Calculated properties

| crystal | symmetry | observed | method | result |
|---|---|---|---|---|
| Zr<sub>2</sub>Ti | No. 63 | - | r2SCAN | L* value 82; CIELAB a* 0.00; CIELAB b* 0.00; C*<sub>ab</sub> 0.00 |
| CuSe<sub>2</sub> | No. 12 | CuSe2 (Pnnm): volume 19.43 Å³/atom (diffraction) | r2SCAN | atomic volume 20.5 Å3/atom |